DFT results

We ran MACE-MPA-0 (machine-learned potential) on orthorhombic Co2Fe5 (space group #69) and found that its average volume per atom is 11.7 Å³/atom.
When tetragonal AlBP2 (space group #115) is calculated with PBE, the Debye temperature ΘD from the average sound velocity is 707.2 K.
We ran HSE06 on a two-dimensional crystal of boron nitride and found that its calculated Eg^dir is 6.096 eV.
When cubic MoZrBa2O6 (space group #225) (-3.6% uniaxial strain along [111], other dimensions held) is calculated with LDA, the net magnetization is 0.00 μB per atom.
When trigonal Sc3LaO6 (space group #156) is calculated with r²SCAN, the calculated Eg^dir is 4.034 eV.
We ran PBEsol on monoclinic Ni3CoTa4Si4 (space group #6) and found that its calculated band gap is 0.00 eV.
When trigonal AgRbI2 (space group #164) (at 4 GPa) is calculated with r²SCAN, the average volume per atom is 32.9 Å³/atom.
We ran PBEsol on V2O3 (space group R-3m) (at 8 GPa) and found that its calculated band gap is 0.00 eV. Experimentally, V2O3 (monoclinic, antiferromagnetic insulator, C2/c) at ambient pressure has a band gap of 0.75 eV (single crystal, optical conductivity).
We ran LDA (VWN) on hexagonal cobalt ditelluride (space group #194) and found that its calculated band gap is 0.00 eV. When CoTe2 (Pnnm) is measured, the band gap is 0 eV (a metal, no gap).
When galena (PbS) (space group Fm-3m) (+2.4% uniaxial strain along [001]) is calculated with PET-OMat-S (machine-learned potential) (remark: without LO-TO splitting), the highest phonon wavenumber at q = 0 (without LO–TO splitting) is 42 cm⁻¹. In the lab, unstrained PbS (Fm-3m) shows a highest zone-centre phonon of 65 cm⁻¹ (at 300 K).
We ran PET-OMat-S+D3(BJ) (machine-learned potential) on a two-dimensional crystal of ordered In0.5Ga0.5Se (-1% uniaxial strain along a shortest lattice vector) and found that its E_strain is 0.589 meV atom⁻¹ and its σ2D (uniaxial, tensile positive) is -0.578 N/m.
When rhombohedral antimony tritelluride (space group #166) is calculated with SevenNet-0+D3(BJ) (machine-learned potential), the bulk modulus B is 43 GPa. Measurements on Sb2Te3 (R-3m) find a bulk modulus of 30.2 GPa (powder, high-pressure X-ray diffraction).
We ran RPBE on a two-dimensional crystal of ordered W0.5Mo0.5Te2 and found that its ionization potential is 4.74 eV.
When AuSn2Sb2 (space group C222) (-0.75% uniaxial strain along [100]) is calculated with r²SCAN, the mean density of states in a window of roughly ±0.2 eV centred on EF is 0.433 states/eV per atom.
We ran MACE-MPA-0 (machine-learned potential) on monoclinic AlGa3In2N6 (space group #8) and found that its minimum optical phonon frequency ω_min at the Γ point (imaginary modes negative) is 85.87 cm⁻¹.
We ran r²SCAN on hexagonal tripotassium antimonide (at 3 GPa) and found that its change in cell volume is -14.91 %.